Simulation summary

## hexagonal NiSe
PBE results
density of electronic states g(E) within roughly 0.2 eV on either side of the Fermi level: 0.660 states/eV per atom
mean magnitude of the group velocity on the Fermi surface: 4.238 10⁵ m/s

## wurtzite CdS in P6_3mc, at 2 GPa
PBE+D4 results
volume: 24.4 Å3/atom
measured: CdS (P63mc) at ambient pressure: volume = 25.12 Å³/atom (diffraction)

## hexagonal Na3P in P6_3/mmc, +2% biaxial strain in the (0001) plane, other dimensions held
HSE06@PBE results
calculated E_g (direct): 1.050 eV

## wurtzite CdTe in P6_3mc, at 3 GPa
PBEsol results
C33: 84.74 GPa
C44: 9.77 GPa
Poisson's ratio (Hill): 0.399
longitudinal wave speed c_L in a polycrystal: 3.386 km/s
polycrystalline transverse sound velocity: 1.386 km/s
Debye temperature from elastic wave velocities: 146.9 K
measured: CdTe (F-43m) at ambient pressure: Debye temperature = 162 K; CdTe (zincblende, F-43m) at ambient pressure: Poisson's ratio = 0.41, longitudinal speed of sound = 3.35 km/s, transverse speed of sound = 1.7 km/s (300 K)

## Ag in Fm-3m
LDA results
volume: 16.1 Å3/atom
measured: volume = 16.87 Å³/atom (diffraction)

## cubic SrF2 in Fm-3m, -1.5% biaxial strain in the (110) plane
GW (G0W0@PBEsol) results
calculated bandgap energy: 10.28 eV

## rock salt ScS in Fm-3m, +0.75% uniaxial strain along [110]
r²SCAN results
calculated bandgap energy: 0.00 eV
measured: unstrained ScS (Fm-3m): band gap = 0 eV (metallic, no gap)

## diamond (C), -0.8% uniaxial strain along [001]
GFN1-xTB (tight binding) results
m_e*: 0.37 m_0
measured: unstrained C (diamond, Fd-3m): electron mass = 0.386 m_e (single crystal, conductivity, time-resolved cyclotron resonance)